At the LDA level, rutile TaO2 in P42/mnm shows a density of states within about 0.2 eV of the Fermi level of 0.378 states/eV per atom.
At the PBE level, Co2GeSi in Pmn21 shows a magnetic moment of 0.2 μB/atom.
At the r2SCAN level, Zn<sub>4</sub>LaLiGe<sub>4</sub> in P4mm, no. 99 shows a density of states within about 0.2 eV of the Fermi level of 0.167 states/eV per atom.
At the PET-OMat-S (machine-learned potential) level, Zn<sub>6</sub>S<sub>2</sub>Se<sub>3</sub>Te in Cm, no. 8 (-2.4% uniaxial strain parallel to [010]) shows a volume of 23 Å³/atom.
According to PBE, BiFeSrBaO<sub>6</sub> in F-43m, no. 216 (remark: not the ground state) has a formation energy of -1.8 eV/atom.
At the PBEsol level, geikielite (TiMgO<sub>3</sub>) in R-3, no. 148 (-2% uniaxial strain parallel to [11-20]) (remark: doubtful: the k-points may have missed a band edge, or a crossing of bands) shows an electron effective mass of 3.25 m_e.
According to LDA, ThCr2Si2-type Pd<sub>2</sub>LaAs<sub>2</sub> (+1% biaxial strain parallel to (001)) has a density of states within about 0.2 eV of the Fermi level of 0.315 states/eV per atom, an energy relative to the unstrained cell of 1.542 meV/atom and a mean in-plane stress, positive in tension of 1.240 GPa.
According to LAK, Hf3PtS3Se5 in P3m1 has a hole mass (harmonic mean over directions) of 0.971 m_e.
According to r2SCAN, Zr<sub>2</sub>CSn MAX phase (-0.8% uniaxial strain parallel to [11-20]) has a density of states within about 0.2 eV of the Fermi level of 0.383 states/eV per atom, an energy relative to the unstrained cell of 0.767 meV/atom and a uniaxial stress, positive in tension of -1.597 GPa.
According to PBE, ordered Si<sub>0.5</sub>Ge<sub>0.5</sub> in P6<sub>3</sub>/mmc, no. 194 has a mean Fermi velocity of 11.68 10⁵ m/s and an energy relative to the I-4m2 structure of 30.21 meV/atom.
At the PBE level, Pb2TiSnO6 in P4mm (-2.4% uniaxial strain along [001]) shows a calculated band gap of 2.3 eV.
At the Stillinger-Weber (force field) level, ordered ZnS<sub>0.6</sub>Te<sub>0.4</sub> in R3m, no. 160 shows an elastic constant C44 of 26.00 GPa.
At the PBE level, M'-YTaO4 in P2/c (-1% biaxial strain in the (010) plane) shows a hole mass (harmonic mean over directions) of 2.085 m_e, an energy relative to the unstrained cell of 2.629 meV/atom and a mean in-plane stress, positive in tension of -3.392 GPa.
At the PBE+D3 level, AlCuAg<sub>2</sub> in P3m1, no. 156 (-1.6% uniaxial strain parallel to [11-20]) shows a density of states within about 0.2 eV of the Fermi level of 0.202 states/eV per atom.
At the HSE06@PBE level, LiPF<sub>6</sub> in R-3, no. 148 shows a calculated band gap of 10.4 eV.
According to MACE-MPA-0 (machine-learned potential), Hf4Ni7Ge6 in Im-3m (remark: without LO-TO splitting) has a highest zone-center phonon of 249 cm-1.
At the rSCAN level, GeHfO4 in Cmmm shows a volume of 11 Å³/atom. Experimentally, GeHfO4 (I41/a) has a volume of 10.34 Å³/atom (diffraction).
At the GW (G0W0 from PBEsol) level, AlGa<sub>2</sub>N<sub>3</sub> in P6<sub>3</sub>mc, no. 186 shows a calculated band gap of 3.9 eV. In the lab, AlGa2N3 (alloy, P63mc) shows a band gap of 4.09 eV (film, photoluminescence peak).
At the PET-OMat-S (machine-learned potential) level, NiRhRu in P3m1, no. 156 shows a volume of 13 Å³/atom.
At the PBEsol level, CuBiSe2 in R-3m shows a calculated band gap of 0.0 eV.
According to r2SCAN, K3VO3F2 in Fmm2 has a largest spin moment on one atom of 0.000 μB.
According to TPSS, ordered W<sub>0.375</sub>Mo<sub>0.625</sub>N in P-6m2, no. 187 (at 10 GPa) has a density of states within about 0.4 eV of the Fermi level of 0.370 states/eV per atom.
At the MACE-MPA-0+D3(BJ) (machine-learned potential) level, an atomically thin sheet of Sb<sub>2</sub>Te<sub>3</sub> (+3% in-plane biaxial strain) shows a lowest optical phonon at the zone centre (negative if imaginary) of 49.12 cm⁻¹.
At the LAK level, ordered YTa<sub>0.5</sub>Nb<sub>0.5</sub>O<sub>4</sub> in C2, no. 5 shows an electron effective mass of 2.98 m_e.